Calculated properties

CaAl2ThO6 (Pmc21, No. 26)
functional: HSE06
formation energy: -3.38 eV per atom

Mn2SiB2 (Cmmm)
functional: PBEsol
calculated band gap: 0.00 eV

MnFe3 (P63/mmc, No. 194)
functional: PBE
density: 8.67 g/cm³
energy above competing phases: 11 meV/atom
cohesive energy: 4.65 eV/atom
states at Fermi level: 0.97 per eV per atom

KCd4P3 (R-3m, No. 166)
functional: r2SCAN+rVV10
volume: 24.1 Å³ per atom
measured: volume = 24.20 Å³/atom (200 K, diffraction)

(100)-oriented Nb4Rh3B3 surface (Pm-3m, No. 221)
functional: r2SCAN
surface energy: 2.07 J/m²

Ba2SrCl6 (P-3m1, No. 164)
functional: DD-r2SCANH with spin-orbit coupling
calculated band gap: 8.48 eV

K3Sc2GaO6 (C2/m, No. 12)
functional: r2SCAN
net magnetic moment: 0.00 μB per atom

BaMn(SO4)2 (P321, No. 150)
functional: r2SCAN
density: 3.70 g/cm³
energy above competing phases: 17 meV/atom
cohesive energy: 4.90 eV/atom

GdZnSi (P63/mmc, No. 194)
functional: r2SCAN
shear modulus: 64 GPa
Young's modulus: 156 GPa

LiTlO (Pmmn, No. 59)
functional: r2SCAN+rVV10
step in the vacuum level across a free layer: 0.00 eV

ramsdellite manganese dioxide
functional: PBE
formation energy: -1.68 eV per atom
measured: formation enthalpy = -520.1 kJ/mol (orthorhombic, 298 K)

KTlFe2O4 (R-3)
functional: r2SCAN+U
volume: 16.0 Å³ per atom